DFT results

formula  symmetry  system  functional  remark  result  observed
Cd3Se2Te  Imm2  (100)-oriented surface  DFT-r2SCAN  -  E_vac − E_VBM 5.79 eV  -
Sc3Se4  I4/mmm  -  DFT-r2SCAN  -  bulk elastic modulus 74 GPa  -
FeCr2Te4  C2/m  -  DFT-r2SCAN  -  magnetization M 1.40 μ_B/atom  -
MgAg2Cd  Fm-3m  (311) surface  DFT-r2SCAN  -  surface energy per unit area 1.04 J/m^2  -
BaN2V  P4/nmm  no spin  r2SCAN+rVV10  -  formation energy -1.19 eV per atom  -
Ag2HgS3SeSi  Cm  (110)-oriented surface  DFT-r2SCAN  -  surface energy per unit area 0.30 J/m^2  -
GaN5O14  C2  -  r2SCAN+rVV10  -  G 9 GPa; Young modulus 23 GPa  -
Ba3P2  I-42d  -  DFT-HSE06  -  formation energy -1.15 eV per atom  Ba3P2 (phase not stated): formation enthalpy = -118 kcal/mol (298 K)
CuGaMn  P6_3/mmc  (10-12)-oriented surface  DFT-r2SCAN  -  surface energy per unit area 1.32 J/m^2  -
Fe3Ga3Si2  P-1  (10-1)-oriented surface, slab: large  DFT-r2SCAN  -  r²SCAN adsorption energy of N -0.20 eV; r²SCAN adsorption energy of O -0.79 eV; r2SCAN adsorption energy of N relative to that of O 0.592 eV  -
Sc2Ni3Ru  P63/mmc  (0001) surface  DFT-r2SCAN  -  surface energy per unit area 2.11 J/m^2  -
WMo3  Fm-3m  -  DFT-r2SCAN  -  G 136 GPa; Young modulus 352 GPa  -
Bi3LaTe6  P2_1/m  neutral Bi vacancy  DFT-r2SCAN  -  change in net magnetic moment per vacancy 0.00 μ_B  -
Cu2GeO3  Cc  -  DFT-HSE06  -  formation energy -0.97 eV per atom  -
NdO3Sc  Pnma  -  DFT-HSE06  4f levels left out  calculated smallest direct band-gap energy Eg,dir 6.16 eV  NdO3Sc (Pnma): band gap = 5.52 eV (film, ellipsometry)
Cu3Mg2Pd  R-3m  (10-17)-oriented surface  DFT-r2SCAN  -  surface energy per unit area 1.44 J/m^2  -
AgO16Zr7  P1  -  PBE0  the magnetic order is undecided  maximum magnetic moment on an individual atom 0.48 μ_B; saturation magnetization 0.04 T  -
DyHI2  P6_3/mmc  -  the study of doping limits (r2SCAN+rVV10, against HSE06's band edges)  -  n-type doping limit below the conduction band minimum 0.03 eV; p-type doping limit above the VBM 1.71 eV  -
Ba2Si  Pnma  (100)-oriented surface  r2SCAN+rVV10  -  surface energy per unit area 0.60 J/m^2  -
La16FeCu15Sb32  I-42m  -  r2SCAN+rVV10  -  bulk elastic modulus 73 GPa  -
AlTaO4  Pbcn  interstitial Ga  r2SCAN, against HSE06's band edges  -  deepest defect level measured from the nearest band edge 0.89 eV  -
GaPd2Te  Pmc2_1  -  DFT-r2SCAN  -  formation energy -0.42 eV per atom  -
Nd2Ir  Pnma  -  r2SCAN, harmonic  -  minimum optical phonon frequency at q = 0 (r2SCAN, imaginary given as negative) 35 cm⁻¹; largest vibrational wavenumber at the Brillouin-zone centre (r2SCAN, LO shift omitted) 151 cm⁻¹; lowest phonon frequency at cell-doubling wave vectors from r2SCAN (negative values denote imaginary modes) 20 cm⁻¹; phonon ω_min (r2SCAN, negative if imaginary, else 0) 0 cm⁻¹; r²SCAN maximum phonon frequency ω_max 156 cm⁻¹; avg. phonon freq. (DFT, r2SCAN) 93 cm⁻¹  -
Ag2GeHgS2Se2  P1  -  r2SCAN+rVV10  -  bulk elastic modulus 46 GPa  -
B3Pd7  P6_3mc  (10-10)-oriented surface  RPBE  on (10−10), next to B and Pd  dissociation barrier of adsorbed O2 (RPBE) 0.017 eV; final-state energy EFS for O2 dissociation (adjacent fragments, RPBE) -3.20 eV  -
Cu3As  Pm-3m  (111) surface  the study of adsorption in HSE06+D4 (starting from r2SCAN's structures)  -  E_ads(S) from HSE06+D4 -0.69 eV  -
HfO4Sn  P2/c  -  DFT-HSE06  -  calculated smallest direct band-gap energy Eg,dir 5.25 eV; calculated energy gap including spin-orbit interaction 5.20 eV  -
Hf2GeN  P63/mmc  neutral Ge vacancy  DFT-r2SCAN  -  change in net magnetic moment per vacancy 0.00 μ_B  -
NaScTe2  R-3m  -  r2SCAN+rVV10  -  calculated bandgap energy 0.95 eV  band gap = 1.2 eV (powder, optical absorption)
Ni5Rh3  Cmmm  -  DFT-r2SCAN  -  density 10.41 g/cm^3; ΔE vs. competing phases 26 meV atom⁻¹; cohesive energy of the solid 4.92 eV per atom; density of states at the Fermi level 1.00 per eV per atom  -
TaRu7  P-6m2  -  DFT-r2SCAN  -  average volume per atom 14.0 A^3/atom  -
Ca2Ni2Zn  Immm  -  r2SCAN+rVV10  -  calculated bandgap energy 0.00 eV  -